Q: What does PET-MAD-S 1.6 (machine-learned potential) give for NiAs-type titanium arsenide [P63/mmc] (+1.6% biaxial strain parallel to (0001)) (remark: without LO-TO splitting)?
A: The highest-frequency Γ mode without LO–TO splitting is 254 cm-1.

Q: What does GGA-PBEsol give for lanthanum dihydride [Fm-3m] (lattice fixed to that of LuH2) (remark: without LO-TO splitting)?
A: The highest-frequency Γ mode without LO–TO splitting is 1374 cm-1.

Task: estimate the MACE-MPA-0 (machine-learned potential) result for B2NSb [R3m] (remark: doubtful: it relaxed to a cell whose proportions differ from the given one's by over 8%; without LO-TO splitting).
Answer: highest-frequency Γ mode without LO–TO splitting 1000 cm-1

Task: estimate the MACE-MPA-0 (machine-learned potential) result for a sheet of VTe2 (on the lattice of MoTe2) (remark: without LO-TO splitting).
Answer: highest-frequency Γ mode without LO–TO splitting 256 cm-1

Task: estimate the PBE+D3(BJ) result for 1T-NiTe2 [P-3m1] (+1.5% biaxial strain in the (10-10) plane, other dimensions held) (remark: without LO-TO splitting).
Answer: highest-frequency Γ mode without LO–TO splitting 216 cm-1

Q: What does PET-OMAD-S (machine-learned potential) give for BaCaAl8 [C2/m] (remark: doubtful; without LO-TO splitting)?
A: The highest-frequency Γ mode without LO–TO splitting is 360 cm-1.

Task: estimate the MACE-MPA-0 (machine-learned potential) result for MgGeN2 [R3m] (+0.75% biaxial strain in the (0001) plane) (remark: without LO-TO splitting).
Answer: highest-frequency Γ mode without LO–TO splitting 776 cm-1

Q: What does r²SCAN give for WS3 [Pm-3m] (+4.5% biaxial strain in the (001) plane, other dimensions held) (remark: without LO-TO splitting)?
A: The highest-frequency Γ mode without LO–TO splitting is 317 cm-1.

Q: What does optB88-vdW give for wurtzite cadmium sulfide [P63mc] (remark: without LO-TO splitting)?
A: The highest-frequency Γ mode without LO–TO splitting is 290 cm-1.
Measurements on CdS (F-43m) find a highest zone-centre phonon of 246 cm⁻¹ (film, 4.1 nm, 100 K, in situ resonant Raman).

Q: What does PET-MAD-S 1.6+D3(BJ) (machine-learned potential) give for the gold scandium chloride AuScCl4 [C2/m] (remark: without LO-TO splitting)?
A: The highest-frequency Γ mode without LO–TO splitting is 322 cm-1.

Q: What does GGA-PBE give for tetragonal germanium dioxide (remark: without LO-TO splitting)?
A: The highest-frequency Γ mode without LO–TO splitting is 786 cm-1.
Measurements on it find a highest zone-centre phonon of 870 cm⁻¹ (rutile, single crystal, B2g, Raman).

Task: estimate the MACE-MPA-0+D3(BJ) (machine-learned potential) result for CsAuO [Cmcm] (remark: without LO-TO splitting).
Answer: highest-frequency Γ mode without LO–TO splitting 499 cm-1